Task: estimate the SevenNet-l3i5 (machine-learned potential) result for KZnN3O6 (R3).
Answer: volume 13.1 Å³ per atom

Q: What does rigid-ion Morse (force field) give for TiSn2O6 (P-31m)?
A: The volume is 11.3 Å³ per atom.

Task: estimate the PBEsol+D3(BJ) result for HgGaCl4 (P-1).
Answer: volume 23.1 Å³ per atom

Task: estimate the PET-MAD-S 1.6 (machine-learned potential) result for Sn2GeSe3 (C2/c).
Answer: volume 25.9 Å³ per atom

Task: estimate the r2SCAN result for NiAuAgIn2 (P3m1) (-1% [11-20] uniaxial strain).
Answer: volume 19.0 Å³ per atom

Q: What does r2SCAN give for Ta2Pt9Ni (P4/mmm) (remark: doubtful)?
A: The volume is 15.2 Å³ per atom.

Q: What does PET-OMat-S (machine-learned potential) give for WNi8 (I4/mmm) (+2.4% [100] uniaxial strain)?
A: The volume is 11.3 Å³ per atom.

Q: What does PBEsol give for Ga2Al5Sb7 (R3m)?
A: The volume is 29.1 Å³ per atom.

Task: estimate the MACE-MPA-0 (machine-learned potential) result for NiCu4 (P42/m).
Answer: volume 11.8 Å³ per atom

Q: What does HSE03 give for U2Hf (P6/mmm)?
A: The volume is 20.4 Å³ per atom.

Task: estimate the MACE-MPA-0 (machine-learned potential) result for W4GeC2As (P-6m2).
Answer: volume 13.0 Å³ per atom

Task: estimate the HISS result for Hf2FeCu (P4/mmm).
Answer: volume 16.2 Å³ per atom

Q: What does r2SCAN give for Sr4N2FI (R-3m)?
A: The volume is 22.8 Å³ per atom.

Q: What does r2SCAN give for CrAu3 (Pm-3m) (biaxial ε_∥ = -2%, (001) plane)?
A: The volume is 16.9 Å³ per atom.

Task: estimate the PET-MAD-S 1.6 (machine-learned potential) result for MgGaBSe2STe (P1).
Answer: volume 24.1 Å³ per atom

Q: What does r2SCAN+D3(BJ) give for CuOCl (Pna21)?
A: The volume is 17.2 Å³ per atom.

Q: What does PBEsol give for TiGeSi2O8 (Pm)?
A: The volume is 8.9 Å³ per atom.

Task: estimate the PBEsol result for PtGe2SeTe2 (Imm2).
Answer: volume 24.0 Å³ per atom

Task: estimate the r2SCAN result for AgTaO3 (C2/m) (at 3 GPa).
Answer: volume 12.9 Å³ per atom
As measured, AgTaO3 (R3c) at ambient pressure has a volume of 12.10 Å³/atom (diffraction).

Task: estimate the PET-MAD-S 1.6 (machine-learned potential) result for ZnSnSb2 (I-42d) (+1.6% [110] uniaxial strain).
Answer: volume 31.7 Å³ per atom

Q: What does LDA give for Mg2In3MnS8 (R-3m) (remark: doubtful)?
A: The volume is 20.5 Å³ per atom.

Task: estimate the r2SCAN result for CdAuF5 (P-1) (biaxial ε_∥ = -0.75%, (001) plane).
Answer: volume 16.0 Å³ per atom

Q: What does PBEsol give for TiCoNiAl (P42/mmc)?
A: The volume is 12.2 Å³ per atom.

Task: estimate the PET-OMat-S+D3(BJ) (machine-learned potential) result for C5H5Cl3Hf (P21/m) (at 1.5 GPa).
Answer: volume 13.3 Å³ per atom